{"compound": "SrAgSi3", "space_group": "I4mm", "system": "+1.2% biaxial strain in the (110) plane", "method": "PET-MAD-S 1.6 (machine-learned potential)", "volume per atom [Å3/atom]": 19.9}
{"compound": "gold nickel antimonide AuNiSb2", "space_group": "P-3m1, no. 164", "method": "AM05", "volume per atom [Å3/atom]": 19.8}
{"compound": "mercury magnesium telluride HgMg3Te4", "space_group": "Amm2, no. 38", "method": "LDA+SOC", "volume per atom [Å3/atom]": 32.5}
{"compound": "intermetallic La2PdIrIn4", "space_group": "Amm2, no. 38", "method": "DFT (PBEsol)", "volume per atom [Å3/atom]": 22.8}
{"compound": "Ga7P3Bi2Sb2", "space_group": "R3m, no. 160", "method": "DFT (r2SCAN)", "volume per atom [Å3/atom]": 25.8}
{"compound": "InAlSb2", "space_group": "P-4m2", "method": "DFT (PBEsol)", "volume per atom [Å3/atom]": 31.9}
{"compound": "scandium copper tin sulfide ScCuSnS3", "space_group": "Cmc21, no. 36", "method": "LC-ωPBE", "volume per atom [Å3/atom]": 20.0}
{"compound": "rhodium copper telluride RhCuTe4", "space_group": "P2/m, no. 10", "system": "under uniaxial strain of +0.8% in the [100] direction", "method": "r2SCAN+D3(BJ)", "volume per atom [Å3/atom]": 24.8}
{"compound": "yttrium copper sulfide Y3CuS6", "space_group": "P-1, no. 2", "method": "DFT (r2SCAN)", "volume per atom [Å3/atom]": 22.2}
{"compound": "intermetallic MoRu2Ni", "space_group": "P-6m2, no. 187", "system": "at 3 gigapascals", "method": "r2SCAN+rVV10", "volume per atom [Å3/atom]": 13.2}
{"compound": "GaTi2N MAX phase", "method": "DFT (PBEsol)", "volume per atom [Å3/atom]": 12.7}
{"compound": "fluorite-type nickel disilicide", "method": "vdW-DF3-opt2", "volume per atom [Å3/atom]": 13.3, "measured": "volume 13.17 Å³/atom (diffraction)"}
{"compound": "CaClI", "space_group": "C2/m, no. 12", "system": "under uniaxial strain of -3% in the [001] direction", "method": "SevenNet-l3i5+D3(BJ) (machine-learned potential)", "volume per atom [Å3/atom]": 33.2}
{"compound": "two-layer pseudowollastonite (monocalcium silicate)", "space_group": "C2/c, no. 15", "system": "under uniaxial strain of +2.4% in the [001] direction", "method": "PET-MAD-S 1.6+D3(BJ) (machine-learned potential)", "volume per atom [Å3/atom]": 13.1, "measured": "unstrained CaSiO3 (C2/c): volume 13.27 Å³/atom (diffraction)"}
{"compound": "intermetallic MgAg2Al2", "space_group": "C2/m, no. 12", "system": "ε_biax = +3.6% in the (001) plane", "method": "PET-MAD-S 1.6 (machine-learned potential)", "volume per atom [Å3/atom]": 18.1}
{"compound": "molybdenum dinitride (MoN2)", "space_group": "P-6m2, no. 187", "method": "DFT (r2SCAN)", "volume per atom [Å3/atom]": 9.5}
{"compound": "AlB2P2As", "space_group": "Imm2", "system": "at 7.5 GPa", "method": "rSCAN", "volume per atom [Å3/atom]": 14.2}
{"compound": "CuAu-ordered copper aluminum selenide", "space_group": "P-4m2, no. 115", "system": "under uniaxial strain of +1.6% in the [110] direction", "method": "vdW-DF-cx", "volume per atom [Å3/atom]": 21.4, "measured": "unstrained CuAlSe2 (I-42d): volume 21.54 Å³/atom (diffraction)"}
{"compound": "B20 NiSi", "space_group": "P213", "system": "-3% biaxial strain in the (001) plane", "method": "AM05", "volume per atom [Å3/atom]": 10.9, "measured": "unstrained NiSi (Pnma): volume 12.09 Å³/atom (diffraction)"}
{"compound": "Na3SeO4H", "space_group": "P-43m, no. 215", "method": "MACE-MPA-0 (machine-learned potential)", "volume per atom [Å3/atom]": 14.9}
{"compound": "intermetallic Sr2AgGa", "space_group": "Fm-3m, no. 225", "method": "DFT (PBEsol)", "volume per atom [Å3/atom]": 28.2}
{"compound": "intermetallic Mg2Zn3Al", "space_group": "R-3m, no. 166", "method": "hybrid DFT (HSE06)", "volume per atom [Å3/atom]": 17.3}
{"compound": "lithium gold germanide LiAuGe2", "space_group": "P-6m2, no. 187", "method": "DFT-LDA", "volume per atom [Å3/atom]": 28.5}
{"compound": "scandium sulfide Sc2S", "space_group": "P4/nmm, no. 129", "system": "ε_biax = +1.5% in the (100) plane", "method": "vdW-DF2", "volume per atom [Å3/atom]": 21.9}